DFT results

Crystal; Space group; System; Method; Volume [Å³/atom]; expt.
SnF2Cl2; P2/c, no. 13; at 4.5 GPa; rVV10; 18.0; -
ScZrAl4; F-43m, no. 216; -; r2SCAN-L; 17.5; -
NaSrCaInBr6; R3, no. 146; -; r2SCAN+SOC; 35.0; -
SrLaAgIn; F-43m, no. 216; -; vdW-DF-cx; 29.3; -
Ru2IrNi2Al5; P4mm, no. 99; +3% uniaxial strain along [100]; PET-OMat-S (machine-learned potential); 13.2; -
TiAgCuSn; F-43m, no. 216; -; r²SCAN; 16.8; -
beta-CoAl; -; +2% biaxial strain in the (111) plane; r²SCAN; 11.6; -
HgZn4S5; I-4m2, no. 119; -; rev-vdW-DF2; 21.3; -
CsRbGa2S4; C2; -; r2SCAN+SOC; 30.4; -
Cu2SbTe; P-6m2; -; WC; 19.4; -
KNa2Au3SbAs; R3m, no. 160; -; r²SCAN; 25.3; -
Pt8Ag; I4/mmm, no. 139; -; GFN1-xTB (tight binding); 17.2; -
SrMg2InSn; Fmm2, no. 42; -; PET-OMAD-S (machine-learned potential); 27.2; -
LaCuAl2Ga; Fmm2; -; MACE-MPA-0 (machine-learned potential); 19.6; -
LaBiAl2O6; Imm2, no. 44; -; optB88-vdW; 11.2; -
K4InI5; I4/m, no. 87; -; PBEsol; 42.4; -
CaY2O4; Cmcm, no. 63; -; MACE-MPA-0 (machine-learned potential); 14.5; -
HfWSi2C4; P3m1; -; HSE06; 12.2; -
ZrSiO4; I4_1/amd, no. 141; -; r²SCAN; 10.9; volume 10.91 Å³/atom (diffraction)
BaPdTe; P-6m2, no. 187; -; r²SCAN; 29.5; -
B2Al2PSb2As; C2, no. 5; -; r²SCAN; 19.9; -
cubic spinel Zn2GeO4; Fd-3m; -; PBEsol; 10.4; Zn2GeO4 (R-3): volume 13.41 Å³/atom (diffraction)
Sr2HfAlO6; Fm-3m; -; r²SCAN; 12.3; -
TlCu3O2; P2, no. 3; -; N12; 16.2; -